{"formula": "tetragonal SnIn2Ni5", "sg": "No. 139", "xc": "TASK", "near-Fermi-level density of states (DOS, window half-width ≈ 0.2 eV) [states/eV per atom]": 0.562}
{"formula": "Rb2LaInO4", "sg": "P2/m", "xc": "DFT-PBEsol", "polycrystalline transverse sound velocity [km s⁻¹]": 2.541, "Debye temperature (elastic) [K]": 326.2}
{"formula": "monoclinic GaInS2Se", "sg": "No. 8", "xc": "DFT-PBEsol", "bulk modulus B_0 [GPa]": 29}
{"formula": "rhombohedral HfAg3F7", "sg": "No. 160", "xc": "PET-MAD-S 1.6 (machine-learned potential)", "remark": "without LO-TO splitting", "maximum zone-center phonon frequency (no LO-TO splitting) [1/cm]": 557}
{"formula": "monoclinic C20H8S2", "sg": "No. 14", "case": "at 3 GPa", "xc": "HSE06+D3(BJ)", "theoretical direct gap E_g,dir [eV]": 2.528}
{"formula": "orthorhombic SnHf3Si", "sg": "No. 65", "xc": "PET-OMat-S (machine-learned potential)", "polycrystalline shear modulus in the Voigt-Reuss-Hill approximation [GPa]": 72.59, "Young's modulus (Voigt–Reuss–Hill average) [GPa]": 181.8, "ν (Hill average)": 0.252, "aggregate compressional wave velocity V_P [km s⁻¹]": 4.423, "polycrystalline transverse sound velocity [km s⁻¹]": 2.546, "Debye temperature (elastic) [K]": 308.9}
{"formula": "tetragonal PtFr2F5", "sg": "No. 123", "xc": "r²SCAN+rVV10", "near-Fermi-level density of states (DOS, window half-width ≈ 0.2 eV) [states/eV per atom]": 0.062}
{"formula": "TaNbN", "sg": "P4/nmm", "xc": "PET-OMat-S (machine-learned potential)", "bulk modulus B_0 [GPa]": 248}
{"formula": "trigonal ZnCo3Mn5V3", "sg": "No. 156", "xc": "SevenNet-l3i5 (machine-learned potential)", "elastic stiffness constant C44 [GPa]": 55.16, "ν (Hill average)": 0.339, "aggregate compressional wave velocity V_P [km s⁻¹]": 6.025, "polycrystalline transverse sound velocity [km s⁻¹]": 2.973, "Debye temperature (elastic) [K]": 437.1}
{"formula": "orthorhombic Li2GeS3", "sg": "No. 44", "xc": "DFT-PBEsol", "threshold energy for strong absorption (10 per micrometer) [eV]": 3.329, "reflectivity at 589 nm [%]": 19.69, "refractive index at 589 nm": 2.588, "extinction coefficient κ (λ = 589 nm)": 0.125, "refractive index at 193 nm": 2.292, "extinction coefficient κ (λ = 193 nm)": 1.697}
{"formula": "orthorhombic CrTi5", "sg": "No. 65", "case": "applied [001]–[010] shear of +4.5%", "xc": "MACE-MPA-0 (machine-learned potential)", "E_strain [meV per atom]": 3.528, "tangential stress [GPa]": 1.578}
{"formula": "monoclinic WTa2ZrC4", "sg": "No. 12", "xc": "DFT-PBEsol", "volume per atom [Å3/atom]": 11.1}
{"formula": "CsCl-type AlFe", "case": "uniaxial [110] strain of +1%", "xc": "HISS", "theoretical E_gap [eV]": 0.00, "measured": "unstrained AlFe (Pm-3m): band gap = 0 eV (metallic, no gap)"}
{"formula": "monoclinic NiTi4Hf2Sb", "sg": "No. 6", "xc": "DFT-HSE06", "theoretical E_gap [eV]": 0.00}
{"formula": "rhombohedral Ga4BP5", "sg": "No. 160", "xc": "RS-DDH", "theoretical E_gap [eV]": 1.30}
{"formula": "monoclinic PdSi", "sg": "No. 12", "xc": "DFT-r2SCAN", "volume per atom [Å3/atom]": 15.2, "measured": "PdSi (Pnma): volume = 14.51 Å³/atom (diffraction)"}
{"formula": "tetragonal Zn4YBa3", "sg": "No. 123", "xc": "DFT-r2SCAN", "E_f [eV per atom]": -0.19}
{"formula": "monoclinic Pd2BaS4", "sg": "No. 11", "case": "-0.8% (001) biaxial strain", "xc": "GW (G₀W₀@PBE)", "theoretical direct gap E_g,dir [eV]": 1.661}
{"formula": "orthorhombic C2H2N2O", "sg": "No. 62", "xc": "r²SCAN+D3(BJ)-ATM", "volume per atom [Å3/atom]": 10.9}
{"formula": "trigonal BiCs3As6Se12", "sg": "No. 147", "xc": "MS1", "remark": "doubtful: it includes the strain energy of another functional's geometry", "E_f [eV per atom]": -0.50}
{"formula": "body-centered tetragonal NbO2", "sg": "No. 88", "case": "(001) biaxial strain, ε_∥ = +1%, ε_⊥ = 0", "xc": "rev-vdW-DF2", "theoretical direct gap E_g,dir [eV]": 0.545}
{"formula": "orthorhombic AlAsO4", "sg": "No. 63", "case": "with the lattice vectors of AlNbO4", "xc": "AK13", "theoretical E_gap [eV]": 3.20}
{"formula": "orthorhombic Ga2CuTi", "sg": "No. 63", "xc": "DFT-HSE06", "volume per atom [Å3/atom]": 14.9}
{"formula": "RbZnCrF6", "sg": "P312", "xc": "PBEsol+DMFT", "max. long-lived d moment (PM state) [Bohr magnetons]": 2.928, "largest instantaneous d-shell magnetic moment [Bohr magnetons]": 3.011}
{"formula": "moissanite-6H (SiC)", "case": "initially P63mc, polymorph 1", "xc": "TPSS", "theoretical direct gap E_g,dir [eV]": 3.080, "measured": "SiC (3C, F-43m): smallest direct gap = 6.0 eV (298 K)"}
{"formula": "monoclinic C6H2F4O2", "sg": "No. 14", "case": "at 2 GPa", "xc": "HSE06+D3", "theoretical E_gap [eV]": 4.33}
{"formula": "Ti2Co", "sg": "I4/mmm", "case": "+1.2% uniaxial strain along [110]", "xc": "DFT-HSE06", "near-Fermi-level density of states (DOS, window half-width ≈ 0.2 eV) [states/eV per atom]": 0.540, "spin polarisation of the electronic states near the Fermi level [%]": 15.91, "maximum local spin moment [Bohr magnetons]": 1.671, "E_strain [meV per atom]": 1.345, "stress along the uniaxial loading direction (positive for tension) [GPa]": 2.293}
{"formula": "tetragonal MgFe2MnN", "sg": "No. 123", "case": "(001) biaxial strain, ε_∥ = +2%, ε_⊥ = 0", "xc": "DFT-PBEsol", "net magnetic moment μ [μB/atom]": 0.86}
{"formula": "rhombohedral SiCl3", "sg": "No. 148", "case": "applied [1-100]–[11-20] shear of +1.5%", "xc": "HSE06+D3", "remark": "doubtful", "conduction-band effective mass [m_e]": 1.62}
{"formula": "orthorhombic CuNiY", "sg": "No. 51", "xc": "DFT-HSE06", "lowest zone-centre optic mode frequency (negative when imaginary) [1/cm]": 69.61}
{"formula": "trigonal In2Ni3", "sg": "No. 164", "xc": "PET-OMat-S (machine-learned potential)", "elastic stiffness constant C44 [GPa]": 41.89, "ν (Hill average)": 0.406, "aggregate compressional wave velocity V_P [km s⁻¹]": 4.061, "polycrystalline transverse sound velocity [km s⁻¹]": 1.617, "Debye temperature (elastic) [K]": 216.7}
{"formula": "triclinic C6H6N4O2", "sg": "No. 2", "case": "(001) biaxial strain, ε_∥ = +3%, ε_⊥ = 0", "xc": "r²SCAN+D3(BJ)", "E_strain [meV per atom]": 2.270, "mean in-plane stress σ_∥ (positive = tensile) [GPa]": 1.238}